orthorhombic ScZr₂Au₃Al₃ in Amm2 was studied in HSE06, where its computed band gap equals 0.00 eV.

tetragonal VNi in P4/mmm (-1% uniaxial strain parallel to [001]) was studied in TM, where its computed band gap equals 0.00 eV.

Within r2SCAN, tetragonal Ti₇Bi in I4/mmm ((110) in-plane biaxial strain of +3%, no out-of-plane cell relaxation) is found to have a computed band gap of 0.00 eV.

Sr4MgZn3 in P4/mmm was studied in HSE06, where its computed band gap equals 0.00 eV.

Within r2SCAN, Si-III (+1.5% uniaxial strain parallel to [110]) is found to have a computed band gap of 0.00 eV. Measurements on unstrained Si (Ia-3) find a band gap of 0.03 eV (far-infrared transmission).

Within PBEsol0, β-MgMoO₄ in C2/m (-0.75% isotropic strain within the (001) plane) is found to have a computed band gap of 6.06 eV. Measurements on unstrained MgMoO4 (C2/m) find a band gap of 4.97 eV (single crystal, optical absorption edge).

Within HSE06, cubic RhBiSe in P2₁3 ((111) in-plane biaxial strain of +3%, no out-of-plane cell relaxation) is found to have a computed band gap of 0.53 eV.

monoclinic C₈H₇SbO₂ in P2₁ was studied in r²SCAN+D3(BJ), where its computed band gap equals 2.31 eV.

trigonal ZrW₂PtS₈ in P3m1 was studied in LDA, where its computed band gap equals 0.00 eV.

Within WC, Ta2Nb2CN in P3m1 is found to have a computed band gap of 0.00 eV.

Within evGW0@r²SCAN, tetragonal InGa₄PSb₄ in I4̄ is found to have a computed band gap of 1.03 eV.

Within TASK, tetragonal Mn₄CuAl₅ in P4/mmm is found to have a computed band gap of 0.00 eV.